Relaxed structures from a DFT study of interstitial Ti in ZrSiO4 (I41/amd)

They can include metastable forms and reference structures, such as a clean host or a free molecule. Learned potentials proposed many of the starting structures, and made any amorphous part.

A periodic cell (O64Si16TiZr16, charge +1, net moment 1 μB), relaxed in DD-RSH-CAM with forces of up to 0.12 eV/Å left:
97
Lattice="6.6226 -6.6226 5.988 6.6226 6.6226 5.988 -6.6226 -6.6226 5.988" pbc="T T T"
O 1.15 -1.64 2.635
O -1.264 -1.723 2.68
Si -0.046 -1.666 3.741
Zr 3.391 1.67 3.749
O 3.313 -2.892 4.206
O 3.297 -0.443 4.161
O 0.015 -2.871 4.811
O -0.029 -0.437 4.799
Zr 0.024 -4.978 5.215
Si 3.298 -1.65 5.242
O 4.477 -4.965 5.63
O -2.083 -4.872 5.56
O 2.083 1.647 5.598
O 4.506 1.651 5.646
O 2.08 -4.982 5.665
O -4.559 -5.117 5.949
O 2.088 -1.654 6.316
O 4.51 -1.639 6.316
Si 3.289 -4.973 6.736
Si -3.145 -4.871 6.737
Zr -0.009 -1.668 6.742
Zr 6.614 -1.647 6.732
Si 3.277 1.646 6.701
Zr 6.488 4.854 6.691
O -0.011 -6.171 7.142
O 6.498 -3.727 7.134
O 6.626 0.416 7.148
O 6.624 2.808 7.13
O 6.303 -6.143 7.175
O -0.01 -3.761 7.156
Ti -4.96 -6.571 7.476
O 3.314 -6.175 7.817
O -2.992 -6.109 7.792
O 3.309 -3.764 7.806
O -3.198 -3.706 7.826
O 3.282 0.445 7.786
O 3.276 2.846 7.788
Zr 3.287 -8.282 8.228
Si 0.011 -4.971 8.224
Si 6.453 -4.893 8.222
Zr 3.301 -1.668 8.22
Si 6.623 1.618 8.218
Zr -3.206 -8.379 8.274
O -1.122 -8.29 8.646
O 7.814 -1.681 8.644
O 1.252 -8.274 8.663
O 1.204 -1.657 8.658
O 5.395 -1.672 8.665
O -1.214 -1.639 8.653
O 7.875 -5.132 8.994
O -1.171 -4.96 9.336
O 1.218 -4.982 9.298
O 5.403 1.635 9.264
O 7.817 1.63 9.308
O 5.391 -4.883 9.398
Si 0.049 -8.286 9.736
Zr 3.278 -4.979 9.744
Si -0.007 -1.651 9.729
Si 6.613 -1.68 9.73
Zr 3.339 1.644 9.655
Zr 9.91 1.645 9.723
O 3.313 -7.088 10.149
O 3.276 -2.873 10.145
O 9.893 -2.878 10.15
O 9.902 -0.453 10.148
O 3.258 -9.527 10.163
O 3.323 -0.436 10.154
O 0.027 -9.5 10.804
O 0.021 -7.078 10.807
O -0.03 -2.885 10.781
O 6.66 -2.908 10.789
O -0.011 -0.453 10.824
O 6.606 -0.466 10.801
Zr -0.091 -11.574 11.213
Si 3.303 -8.299 11.224
Zr 0.01 -4.991 11.22
Si 3.331 -1.665 11.212
Si 9.872 -1.663 11.214
Zr 6.578 -4.98 11.301
O 2.098 -4.997 11.638
O 4.511 -4.993 11.681
O 2.1 -8.302 12.307
O 4.524 -8.291 12.285
O 4.549 -1.719 12.265
O 11.066 -1.684 12.295
O 2.104 -1.626 12.288
O 8.679 -1.65 12.295
Si 3.291 -5.011 12.732
Zr 6.62 -1.656 12.731
O 6.634 -6.179 13.164
O 6.641 -3.778 13.162
O 3.292 -6.218 13.798
O 3.281 -3.836 13.821
Zr 3.305 -8.264 14.223
Si 6.64 -4.977 14.249
O 5.415 -4.974 15.307
O 7.833 -4.98 15.353

A periodic cell (O64Si16TiZr16, net moment 2 μB), relaxed in DD-RSH-CAM with forces of up to 0.14 eV/Å left:
97
Lattice="6.6226 -6.6226 5.988 6.6226 6.6226 5.988 -6.6226 -6.6226 5.988" pbc="T T T"
O -1.277 -1.733 2.706
O 1.149 -1.661 2.661
Si -0.042 -1.673 3.746
Zr 3.361 1.654 3.747
O 3.308 -2.897 4.213
O 3.315 -0.442 4.177
O 0.014 -2.875 4.825
O -0.04 -0.443 4.807
Zr 0.026 -4.98 5.219
Si 3.301 -1.655 5.244
O 4.482 -4.961 5.63
O -2.065 -4.862 5.576
O 2.084 1.643 5.619
O 2.083 -4.989 5.668
O 4.506 1.653 5.652
O -4.513 -5.046 5.823
O 2.091 -1.65 6.319
O 4.511 -1.647 6.32
Si 3.296 -4.973 6.734
Si -3.164 -4.855 6.723
Zr -0.008 -1.67 6.737
Zr 6.615 -1.651 6.726
Si 3.284 1.645 6.713
Zr 6.501 4.857 6.703
O -0.012 -6.171 7.144
O 6.537 -3.714 7.14
O 6.644 2.777 7.127
O 6.284 -6.109 7.197
O -0.008 -3.761 7.165
O 6.624 0.398 7.157
Ti -4.973 -6.574 7.435
O 3.311 -6.171 7.82
O -3.018 -6.086 7.778
O 3.307 -3.761 7.8
O -3.232 -3.697 7.821
O 3.287 0.441 7.793
O 3.273 2.845 7.797
Zr 3.297 -8.283 8.22
Si 0.003 -4.974 8.229
Si 6.467 -4.873 8.238
Zr 3.307 -1.667 8.222
Si 6.623 1.606 8.222
Zr -3.225 -8.377 8.268
O -1.117 -8.285 8.642
O 7.818 -1.674 8.646
O -1.215 -1.65 8.643
O 1.261 -8.276 8.67
O 1.204 -1.653 8.655
O 5.399 -1.676 8.665
O 7.836 -5.082 9.098
O -1.186 -4.965 9.333
O 1.212 -4.987 9.3
O 5.404 1.633 9.273
O 7.818 1.617 9.313
O 5.377 -4.858 9.395
Si 0.05 -8.289 9.733
Zr 3.277 -4.979 9.74
Si -0.01 -1.658 9.723
Si 6.615 -1.676 9.73
Zr 3.323 1.647 9.684
Zr 9.917 1.645 9.728
O 3.292 -2.877 10.13
O 9.898 -0.456 10.146
O 3.341 -0.444 10.149
O 3.262 -9.518 10.164
O 3.314 -7.081 10.154
O 9.889 -2.88 10.153
O 0.026 -9.502 10.801
O 0.021 -7.081 10.807
O -0.029 -2.896 10.764
O 6.662 -2.901 10.788
O 6.606 -0.462 10.798
O -0.033 -0.449 10.796
Zr -0.066 -11.594 11.225
Si 3.305 -8.294 11.223
Zr 0.001 -4.986 11.226
Si 3.343 -1.674 11.207
Si 9.866 -1.664 11.217
Zr 6.593 -4.979 11.273
O 2.101 -5.003 11.635
O 4.513 -4.991 11.678
O 2.1 -8.293 12.303
O 4.524 -8.294 12.284
O 2.131 -1.657 12.267
O 4.567 -1.727 12.253
O 11.044 -1.668 12.304
O 8.663 -1.649 12.288
Si 3.294 -5.016 12.73
Zr 6.618 -1.659 12.737
O 6.627 -6.184 13.157
O 6.64 -3.78 13.155
O 3.296 -6.229 13.79
O 3.276 -3.854 13.828
Zr 3.302 -8.267 14.228
Si 6.632 -4.98 14.24
O 5.411 -4.974 15.301
O 7.832 -4.987 15.331

A periodic cell (O64Si16TiZr16, charge -1, net moment 1 μB), relaxed in DD-RSH-CAM:
97
Lattice="6.6226 -6.6226 5.988 6.6226 6.6226 5.988 -6.6226 -6.6226 5.988" pbc="T T T"
O -1.229 -1.692 2.664
O 1.181 -1.606 2.667
Si -0.024 -1.606 3.733
Zr 3.332 1.695 3.675
O 3.083 -3.076 4.111
O 3.366 -0.455 4.075
O 0.037 -2.799 4.827
O -0.05 -0.392 4.794
Zr -0.019 -5.059 5.185
O 2.081 1.816 5.626
O 4.613 1.947 5.596
O 2.203 -5.262 5.654
O 4.609 -5.077 5.656
O -4.541 -5.006 5.674
O -2.133 -4.967 5.656
Si 3.433 -0.601 5.682
Ti 1.904 -3.228 5.772
O 4.524 -1.591 6.399
O 2.104 -1.322 6.387
Si 3.379 1.458 6.641
Si 3.424 -5.149 6.725
Si -3.32 -5.022 6.728
Zr 6.601 -1.666 6.732
Zr 6.639 4.954 6.735
Zr -0.056 -1.56 6.759
O 0.186 -3.764 7.107
O 6.625 -3.767 7.144
O 6.569 0.446 7.123
O -0.012 -6.211 7.174
O 6.624 -6.196 7.16
O 6.689 2.868 7.162
O 3.201 -3.757 7.556
O -3.306 -6.215 7.806
O -3.328 -3.791 7.792
O 3.343 2.763 7.765
O 3.411 -6.252 7.87
O 3.313 0.443 8.046
Zr 3.307 -8.436 8.197
Si 0.06 -4.975 8.198
Si 6.621 -4.975 8.215
Si 6.63 1.642 8.212
Zr -3.332 -8.387 8.348
Zr 3.335 -1.644 8.351
O 7.826 -1.673 8.631
O -1.223 -8.336 8.672
O 1.206 -8.29 8.662
O -1.199 -1.668 8.657
O 1.22 -1.669 8.669
O 5.42 -1.71 8.684
O -1.172 -4.898 9.236
O 1.253 -4.994 9.286
O 7.834 -4.978 9.279
O 5.392 -4.934 9.26
O 7.846 1.56 9.261
O 5.424 1.659 9.283
Si -0.014 -8.285 9.732
Si 0.014 -1.658 9.733
Si 6.642 -1.708 9.73
Zr 3.331 1.629 9.745
Zr 9.969 1.603 9.653
Zr 3.328 -5.065 9.76
O 3.292 -9.516 10.133
O 9.91 -2.87 10.087
O 9.961 -0.51 10.113
O 3.311 -7.105 10.174
O 3.313 -2.932 10.151
O 3.325 -0.521 10.238
O -0.003 -9.48 10.821
O -0.05 -7.058 10.784
O 0.052 -2.859 10.801
O 6.635 -2.916 10.787
O 0.018 -0.452 10.803
O 6.641 -0.545 10.823
Zr 0.029 -11.593 11.215
Si 3.288 -8.32 11.223
Zr -0.011 -4.939 11.201
Zr 6.681 -4.941 11.221
Si 9.941 -1.701 11.205
Si 3.321 -1.746 11.281
O 2.118 -5.025 11.633
O 4.536 -5.016 11.617
O 2.08 -8.307 12.289
O 4.492 -8.327 12.301
O 4.538 -1.753 12.328
O 2.108 -1.74 12.341
O 8.746 -1.697 12.298
O 11.156 -1.695 12.273
Si 3.334 -5.022 12.69
Zr 6.612 -1.666 12.725
O 6.64 -6.125 13.152
O 6.629 -3.729 13.152
O 3.346 -3.819 13.749
O 3.343 -6.235 13.755
Zr 3.299 -8.308 14.209
Si 6.649 -4.925 14.225
O 5.435 -4.961 15.282
O 7.836 -4.934 15.315

A periodic cell (O64Si16TiZr16), relaxed in DD-RSH-CAM with forces of up to 0.15 eV/Å left:
97
Lattice="6.6226 -6.6226 5.988 6.6226 6.6226 5.988 -6.6226 -6.6226 5.988" pbc="T T T"
O -1.289 -1.731 2.713
O 1.143 -1.614 2.655
Si -0.059 -1.66 3.743
Zr 3.365 1.65 3.719
O 3.307 -2.889 4.209
O 3.33 -0.446 4.18
O 0.023 -2.869 4.814
O -0.042 -0.435 4.81
Zr 0.034 -4.982 5.207
Si 3.307 -1.66 5.251
O -2.067 -4.86 5.544
O 4.476 -4.958 5.635
O 2.077 1.635 5.604
O 4.5 1.652 5.641
O 2.083 -4.982 5.667
O -4.538 -5.103 5.918
O 4.511 -1.654 6.328
O 2.092 -1.648 6.317
Si 3.292 -4.972 6.739
Si -3.13 -4.888 6.72
Zr -0.01 -1.671 6.73
Zr 6.615 -1.659 6.727
Si 3.278 1.643 6.697
Zr 6.538 4.919 6.668
O -0.001 -6.172 7.141
O 6.657 2.797 7.117
O 6.223 -6.137 7.238
O -0.007 -3.764 7.153
O 6.519 -3.731 7.154
O 6.624 0.405 7.152
Ti -4.979 -6.576 7.45
O -2.946 -6.131 7.74
O 3.298 -6.168 7.825
O 3.307 -3.762 7.809
O -3.212 -3.724 7.815
O 3.291 0.44 7.783
O 3.27 2.842 7.785
Zr 3.3 -8.276 8.211
Si 0.008 -4.974 8.224
Si 6.436 -4.894 8.249
Zr 3.305 -1.67 8.227
Si 6.635 1.624 8.208
Zr -3.25 -8.319 8.284
O -1.219 -1.663 8.625
O 1.202 -1.655 8.644
O 7.816 -1.681 8.644
O -1.136 -8.289 8.655
O 1.247 -8.281 8.665
O 5.396 -1.679 8.672
O 7.857 -5.123 9.024
O -1.181 -4.965 9.325
O 1.216 -4.983 9.297
O 5.409 1.641 9.254
O 7.821 1.625 9.312
O 5.378 -4.854 9.429
Si 0.043 -8.295 9.741
Si -0.017 -1.671 9.704
Si 6.617 -1.681 9.733
Zr 3.337 1.65 9.654
Zr 9.925 1.652 9.73
Zr 3.27 -4.981 9.753
O 3.279 -2.87 10.145
O 9.888 -2.879 10.142
O 9.897 -0.458 10.137
O 3.249 -9.527 10.161
O 3.305 -7.082 10.157
O 3.339 -0.436 10.15
O -0.02 -2.902 10.744
O 0.03 -9.505 10.814
O 0.018 -7.083 10.812
O 6.671 -2.906 10.793
O -0.055 -0.458 10.771
O 6.611 -0.461 10.793
Si 3.3 -8.3 11.218
Zr -0.002 -4.975 11.224
Si 3.358 -1.663 11.214
Si 9.87 -1.664 11.213
Zr -0.059 -11.616 11.26
Zr 6.577 -4.975 11.305
O 2.101 -4.995 11.638
O 4.51 -4.979 11.699
O 2.103 -8.3 12.309
O 4.522 -8.298 12.276
O 4.582 -1.725 12.253
O 8.665 -1.654 12.287
O 11.045 -1.66 12.3
O 2.151 -1.626 12.295
Si 3.285 -4.993 12.744
Zr 6.616 -1.655 12.743
O 6.628 -6.184 13.168
O 6.647 -3.784 13.171
O 3.293 -6.211 13.799
O 3.266 -3.817 13.832
Zr 3.301 -8.272 14.22
Si 6.639 -4.984 14.26
O 5.415 -4.976 15.311
O 7.844 -4.997 15.347

A periodic cell (O64Si16TiZr16), relaxed in DD-RSH-CAM:
97
Lattice="6.6226 -6.6226 5.988 6.6226 6.6226 5.988 -6.6226 -6.6226 5.988" pbc="T T T"
O -1.291 -1.733 2.72
O 1.14 -1.627 2.668
Si -0.054 -1.666 3.749
Zr 3.384 1.66 3.738
O 3.313 -2.894 4.213
O 3.308 -0.435 4.175
O 0.014 -2.872 4.824
O -0.043 -0.439 4.815
Zr 0.02 -4.98 5.218
Si 3.3 -1.651 5.242
O 4.471 -4.961 5.625
O -2.086 -4.871 5.558
O 2.081 1.644 5.605
O 4.505 1.653 5.648
O 2.077 -4.984 5.668
O -4.558 -5.103 5.922
O 2.089 -1.648 6.316
O 4.509 -1.64 6.319
Si 3.289 -4.972 6.734
Si -3.153 -4.881 6.734
Zr -0.01 -1.67 6.738
Zr 6.617 -1.649 6.728
Si 3.279 1.646 6.701
Zr 6.505 4.868 6.694
O -0.008 -6.166 7.141
O 6.51 -3.71 7.143
O 6.659 2.766 7.121
O 6.27 -6.109 7.181
O -0.015 -3.759 7.163
O 6.624 0.389 7.162
Ti -4.975 -6.576 7.467
O 3.305 -6.166 7.822
O -2.974 -6.11 7.78
O 3.311 -3.76 7.799
O -3.212 -3.71 7.819
O 3.284 0.444 7.785
O 3.271 2.843 7.79
Zr 3.301 -8.279 8.213
Si 0.006 -4.971 8.229
Si 6.453 -4.882 8.229
Zr 3.307 -1.669 8.224
Si 6.629 1.604 8.217
Zr -3.211 -8.374 8.27
O -1.108 -8.278 8.645
O 7.817 -1.683 8.646
O -1.213 -1.64 8.642
O 1.207 -1.65 8.647
O 1.266 -8.275 8.67
O 5.396 -1.676 8.668
O 7.863 -5.109 9.028
O -1.177 -4.962 9.337
O 1.218 -4.982 9.295
O 5.405 1.634 9.264
O 7.814 1.613 9.321
O 5.387 -4.871 9.405
Si 0.057 -8.283 9.736
Zr 3.276 -4.98 9.743
Si -0.004 -1.651 9.72
Si 6.616 -1.681 9.73
Zr 3.337 1.646 9.662
Zr 9.908 1.649 9.722
O 3.286 -2.874 10.136
O 9.891 -2.878 10.148
O 9.891 -0.454 10.14
O 3.339 -0.441 10.147
O 3.251 -9.534 10.169
O 3.312 -7.085 10.156
O -0.021 -2.894 10.749
O 0.027 -9.5 10.803
O 0.028 -7.076 10.81
O 6.667 -2.911 10.782
O 6.606 -0.463 10.794
O -0.011 -0.436 10.787
Zr -0.09 -11.584 11.223
Si 3.303 -8.303 11.22
Zr 0.009 -4.974 11.228
Si 3.352 -1.669 11.212
Si 9.86 -1.661 11.214
Zr 6.58 -4.976 11.292
O 2.104 -5.009 11.629
O 4.512 -4.989 11.687
O 4.586 -1.733 12.243
O 2.102 -8.304 12.305
O 4.523 -8.297 12.282
O 8.651 -1.652 12.28
O 11.025 -1.656 12.306
O 2.155 -1.635 12.29
Si 3.287 -5.017 12.733
Zr 6.617 -1.655 12.737
O 6.633 -6.179 13.167
O 6.645 -3.78 13.161
O 3.292 -6.232 13.79
O 3.26 -3.855 13.829
Zr 3.301 -8.271 14.223
Si 6.638 -4.976 14.25
O 5.411 -4.969 15.303
O 7.836 -4.978 15.345

A periodic cell (O64Si16TiZr16, charge -2), relaxed in DD-RSH-CAM with forces of up to 0.10 eV/Å left:
97
Lattice="6.6226 -6.6226 5.988 6.6226 6.6226 5.988 -6.6226 -6.6226 5.988" pbc="T T T"
O -1.255 -1.63 2.607
O 1.155 -1.64 2.647
Si -0.07 -1.627 3.694
Zr 3.342 1.702 3.688
O 3.143 -3.016 4.042
O 3.368 -0.443 4.091
O -0.185 -2.876 4.707
O 0.007 -0.438 4.778
Zr -0.046 -5.042 5.21
Ti 1.711 -3.141 5.449
O 2.099 1.807 5.616
O 4.62 1.915 5.595
O 2.186 -5.134 5.686
O -4.562 -4.996 5.683
O -2.16 -4.968 5.661
O 4.585 -5.009 5.667
Si 3.462 -0.635 5.699
O 4.581 -1.601 6.398
O 2.2 -1.434 6.431
Si 3.378 1.433 6.647
Si -3.341 -5.009 6.734
Zr -0.022 -1.618 6.718
Zr 6.629 4.955 6.723
Si 3.402 -5.069 6.757
Zr 6.617 -1.669 6.755
O 6.63 -6.191 7.148
O 0.222 -3.785 7.093
O 6.622 0.443 7.137
O -0.023 -6.224 7.193
O 6.626 -3.769 7.161
O 6.66 2.867 7.17
O 3.378 -6.264 7.826
O -3.314 -6.198 7.815
O -3.331 -3.778 7.793
O 3.349 -3.829 7.811
O 3.349 2.752 7.761
O 3.29 0.435 8.05
Zr 3.296 -8.418 8.187
Si 0.069 -4.972 8.196
Si 6.639 -4.987 8.221
Si 6.634 1.643 8.223
Zr -3.325 -8.367 8.337
Zr 3.326 -1.675 8.363
O 7.838 -1.684 8.641
O -1.219 -8.325 8.675
O 1.202 -8.298 8.665
O -1.223 -1.716 8.699
O 1.235 -1.685 8.713
O 5.428 -1.7 8.703
O -1.168 -4.889 9.233
O 1.25 -5 9.296
O 5.436 -4.995 9.292
O 7.858 -4.981 9.275
O 5.413 1.585 9.27
O 7.851 1.643 9.282
Si -0.014 -8.287 9.739
Zr 3.348 -5.044 9.728
Si 0.006 -1.671 9.739
Si 6.653 -1.715 9.742
Zr 3.326 1.626 9.739
Zr 9.976 1.624 9.657
O 3.298 -9.513 10.127
O 3.302 -7.107 10.147
O 9.9 -2.859 10.09
O 9.942 -0.482 10.133
O 3.328 -2.924 10.196
O 3.322 -0.511 10.248
O -0.003 -9.488 10.819
O -0.042 -7.057 10.785
O 0.058 -2.865 10.822
O 6.631 -2.931 10.793
O -0.001 -0.455 10.804
O 6.678 -0.549 10.831
Zr 0.015 -11.594 11.22
Si 3.283 -8.31 11.214
Zr 6.691 -4.967 11.226
Zr 0.002 -4.943 11.204
Si 9.932 -1.69 11.203
Si 3.321 -1.726 11.297
O 2.122 -5.016 11.63
O 4.55 -5.038 11.621
O 2.064 -8.306 12.272
O 4.458 -8.285 12.312
O 2.103 -1.719 12.347
O 4.542 -1.722 12.339
O 8.738 -1.705 12.298
O 11.15 -1.702 12.257
Si 3.34 -5.02 12.682
Zr 6.612 -1.667 12.728
O 6.698 -6.112 13.128
O 6.624 -3.722 13.161
O 3.364 -3.809 13.731
O 3.321 -6.218 13.77
Zr 3.322 -8.296 14.203
Si 6.657 -4.937 14.216
O 5.434 -4.983 15.273
O 7.83 -4.929 15.323

A periodic cell (O64Si16TiZr16, charge -2), relaxed in DD-RSH-CAM with forces of up to 0.22 eV/Å left:
97
Lattice="6.6226 -6.6226 5.988 6.6226 6.6226 5.988 -6.6226 -6.6226 5.988" pbc="T T T"
O -1.252 -1.635 2.616
O 1.167 -1.63 2.669
Si -0.069 -1.605 3.706
Zr 3.336 1.696 3.691
O 3.2 -3.044 4.015
O 3.361 -0.452 4.092
O -0.112 -2.832 4.739
O -0.02 -0.405 4.775
Zr -0.058 -5.068 5.22
Ti 1.813 -3.146 5.473
O 2.101 1.815 5.621
O 4.621 1.927 5.603
O 2.208 -5.14 5.678
O -4.562 -5 5.687
O -2.169 -4.964 5.657
O 4.605 -5.032 5.667
Si 3.458 -0.618 5.7
O 4.567 -1.6 6.395
O 2.183 -1.406 6.42
Si -3.341 -5.013 6.738
Si 3.381 1.44 6.651
Zr 6.63 4.955 6.735
Si 3.422 -5.094 6.751
Zr 6.607 -1.669 6.751
Zr -0.061 -1.573 6.763
O 0.168 -3.805 7.104
O 6.616 0.447 7.139
O -0.025 -6.24 7.202
O 6.637 -6.194 7.155
O 6.626 -3.768 7.158
O 6.675 2.87 7.176
O 3.384 -6.271 7.83
O -3.31 -6.206 7.814
O -3.338 -3.786 7.8
O 3.326 -3.821 7.763
O 3.351 2.752 7.765
O 3.295 0.433 8.052
Zr 3.295 -8.425 8.189
Si 0.052 -4.979 8.2
Si 6.636 -4.983 8.221
Si 6.645 1.645 8.229
Zr -3.319 -8.379 8.334
Zr 3.319 -1.674 8.358
O 7.831 -1.685 8.637
O -1.22 -8.321 8.67
O 1.205 -8.296 8.669
O -1.229 -1.691 8.709
O 1.225 -1.678 8.709
O 5.418 -1.701 8.699
O -1.176 -4.906 9.249
O 1.242 -5.004 9.295
O 5.42 -4.98 9.276
O 7.853 -4.977 9.276
O 5.423 1.604 9.278
O 7.867 1.625 9.28
Zr 9.998 1.605 9.631
Si -0.017 -8.285 9.736
Zr 3.339 -5.049 9.719
Si 0.004 -1.665 9.746
Si 6.646 -1.719 9.737
Zr 3.333 1.629 9.741
O 3.287 -9.514 10.121
O 3.294 -7.11 10.148
O 9.901 -2.863 10.09
O 9.939 -0.488 10.128
O 3.317 -2.927 10.185
O 3.315 -0.515 10.245
O -0.011 -9.485 10.817
O -0.05 -7.058 10.786
O 0.058 -2.862 10.823
O 6.626 -2.935 10.784
O 6.667 -0.56 10.83
O 0.009 -0.452 10.812
Zr 0.023 -11.589 11.223
Si 3.267 -8.315 11.212
Zr 6.69 -4.964 11.226
Zr -0.002 -4.945 11.206
Si 9.934 -1.693 11.202
Si 3.317 -1.733 11.292
O 2.121 -5.027 11.62
O 4.545 -5.04 11.604
O 2.046 -8.309 12.267
O 4.432 -8.313 12.312
O 2.103 -1.726 12.349
O 4.537 -1.73 12.334
O 8.741 -1.705 12.298
O 11.153 -1.701 12.256
Si 3.341 -5.031 12.667
Zr 6.614 -1.662 12.725
O 6.696 -6.079 13.131
O 6.628 -3.702 13.167
O 3.368 -3.822 13.711
O 3.332 -6.228 13.756
Zr 3.311 -8.309 14.198
Si 6.669 -4.915 14.22
O 5.447 -4.98 15.273
O 7.841 -4.916 15.327

A periodic cell (O64Si16TiZr16, charge -1, net moment 3 μB), relaxed in DD-RSH-CAM with forces of up to 0.13 eV/Å left:
97
Lattice="6.6226 -6.6226 5.988 6.6226 6.6226 5.988 -6.6226 -6.6226 5.988" pbc="T T T"
O -1.226 -1.692 2.651
O 1.184 -1.59 2.659
Si -0.023 -1.606 3.723
Zr 3.333 1.701 3.674
O 3.103 -3.064 4.109
O 3.393 -0.441 4.064
O 0.06 -2.823 4.784
O -0.068 -0.397 4.784
Zr -0.045 -5.07 5.179
O 4.593 -5.072 5.646
O 2.09 1.813 5.616
O 4.621 1.965 5.599
O 2.169 -5.214 5.7
O -4.531 -5 5.667
O -2.118 -4.972 5.655
Si 3.456 -0.599 5.669
Ti 1.859 -3.223 5.815
O 2.123 -1.324 6.327
O 4.533 -1.593 6.403
Si 3.387 1.458 6.635
Si 3.431 -5.141 6.737
Si -3.317 -5.019 6.727
Zr 6.602 -1.667 6.736
Zr 6.642 4.956 6.733
Zr -0.069 -1.561 6.777
O 0.159 -3.81 7.107
O 6.625 -3.768 7.142
O 6.571 0.446 7.129
O -0.021 -6.232 7.168
O 6.622 -6.191 7.153
O 6.697 2.87 7.172
O 3.229 -3.773 7.601
O -3.303 -6.212 7.799
O -3.324 -3.79 7.79
O 3.345 2.757 7.767
O 3.416 -6.26 7.865
O 3.301 0.438 8.037
Zr 3.31 -8.433 8.197
Si 0.051 -5.003 8.204
Si 6.623 -4.975 8.215
Si 6.635 1.642 8.216
Zr -3.33 -8.388 8.356
Zr 3.331 -1.647 8.353
O 7.823 -1.671 8.635
O -1.216 -8.338 8.669
O 1.21 -8.291 8.666
O -1.21 -1.663 8.679
O 1.219 -1.668 8.67
O 5.415 -1.712 8.688
O -1.175 -4.921 9.246
O 1.251 -5.013 9.284
O 7.836 -4.976 9.277
O 5.396 -4.933 9.26
O 7.84 1.553 9.281
O 5.428 1.651 9.292
Zr 9.973 1.629 9.647
Si -0.012 -8.288 9.735
Si 0.015 -1.658 9.737
Si 6.638 -1.705 9.731
Zr 3.316 1.625 9.733
Zr 3.332 -5.062 9.754
O 3.291 -9.521 10.129
O 9.908 -2.857 10.083
O 9.938 -0.488 10.125
O 3.313 -7.109 10.171
O 3.311 -2.931 10.154
O 3.328 -0.518 10.238
O -0.003 -9.486 10.82
O -0.052 -7.063 10.789
O 0.06 -2.862 10.803
O 6.641 -2.906 10.794
O 0.022 -0.451 10.806
O 6.628 -0.523 10.812
Zr 0.028 -11.594 11.218
Si 3.281 -8.324 11.221
Zr -0.009 -4.941 11.204
Zr 6.684 -4.949 11.22
Si 9.938 -1.69 11.204
Si 3.321 -1.744 11.282
O 2.12 -5.024 11.63
O 4.54 -5.013 11.616
O 2.067 -8.304 12.283
O 4.471 -8.349 12.305
O 4.541 -1.753 12.326
O 2.108 -1.739 12.339
O 8.743 -1.693 12.298
O 11.156 -1.693 12.267
Si 3.337 -5.022 12.685
Zr 6.61 -1.68 12.729
O 6.663 -6.108 13.141
O 6.633 -3.723 13.156
O 3.347 -3.82 13.748
O 3.344 -6.232 13.754
Zr 3.296 -8.301 14.208
Si 6.653 -4.923 14.222
O 5.437 -4.965 15.28
O 7.834 -4.933 15.319

A periodic cell (O64Si16TiZr16, charge -1, net moment 1 μB), relaxed in DD-RSH-CAM with forces of up to 0.17 eV/Å left:
97
Lattice="6.6226 -6.6226 5.988 6.6226 6.6226 5.988 -6.6226 -6.6226 5.988" pbc="T T T"
O -1.231 -1.698 2.652
O 1.181 -1.604 2.654
Si -0.024 -1.626 3.72
Zr 3.334 1.701 3.679
O 3.076 -3.07 4.101
O 3.38 -0.446 4.077
O 0.048 -2.857 4.772
O -0.046 -0.416 4.781
Zr -0.037 -5.07 5.189
O 4.582 -5.071 5.642
O 2.092 1.82 5.617
O 4.622 1.961 5.594
O 2.159 -5.227 5.672
O -4.524 -5.002 5.668
O -2.104 -4.988 5.66
Si 3.465 -0.587 5.685
Ti 1.901 -3.193 5.797
O 4.549 -1.584 6.398
O 2.153 -1.315 6.394
Si 3.386 1.466 6.638
Si 3.409 -5.138 6.724
Si -3.311 -5.027 6.73
Zr 6.605 -1.666 6.74
Zr 6.637 4.953 6.729
Zr -0.051 -1.563 6.76
O 0.17 -3.821 7.068
O 6.625 -3.773 7.142
O 6.575 0.446 7.134
O -0.019 -6.229 7.161
O 6.621 -6.192 7.153
O 6.69 2.868 7.178
O 3.213 -3.756 7.572
O -3.304 -6.218 7.804
O -3.32 -3.795 7.788
O 3.348 2.765 7.767
O 3.404 -6.249 7.861
O 3.309 0.449 8.046
Zr 3.305 -8.428 8.191
Si 0.057 -4.996 8.193
Si 6.621 -4.979 8.218
Si 6.629 1.64 8.221
Zr 3.328 -1.637 8.349
Zr -3.334 -8.387 8.354
O 7.828 -1.672 8.637
O -1.223 -8.337 8.676
O 1.205 -8.29 8.666
O -1.214 -1.676 8.69
O 1.226 -1.692 8.691
O 5.418 -1.707 8.693
O -1.171 -4.908 9.233
O 1.255 -4.999 9.276
O 7.835 -4.978 9.279
O 5.395 -4.938 9.263
O 5.427 1.644 9.306
O 7.829 1.558 9.294
Si -0.015 -8.287 9.738
Si 0.012 -1.665 9.741
Si 6.643 -1.703 9.731
Zr 3.315 1.631 9.732
Zr 9.972 1.613 9.65
Zr 3.331 -5.062 9.753
O 3.288 -9.517 10.128
O 9.908 -2.864 10.084
O 9.942 -0.493 10.123
O 3.305 -7.109 10.163
O 3.319 -2.929 10.153
O 3.328 -0.517 10.242
O -0.004 -9.486 10.822
O -0.047 -7.057 10.786
O 0.055 -2.865 10.815
O 6.639 -2.901 10.799
O 0.023 -0.451 10.807
O 6.624 -0.513 10.811
Zr 0.023 -11.594 11.215
Si 3.274 -8.32 11.221
Zr 6.689 -4.95 11.228
Zr -0.01 -4.94 11.203
Si 9.938 -1.694 11.202
Si 3.322 -1.745 11.283
O 2.119 -5.022 11.627
O 4.54 -5.019 11.614
O 2.058 -8.304 12.28
O 4.456 -8.341 12.304
O 4.54 -1.75 12.327
O 2.108 -1.741 12.341
O 8.739 -1.693 12.294
O 11.153 -1.692 12.269
Si 3.336 -5.022 12.684
Zr 6.608 -1.681 12.736
O 6.671 -6.086 13.133
O 6.628 -3.71 13.161
O 3.348 -3.82 13.746
O 3.334 -6.23 13.755
Zr 3.312 -8.305 14.204
Si 6.652 -4.918 14.222
O 5.435 -4.963 15.279
O 7.833 -4.925 15.322
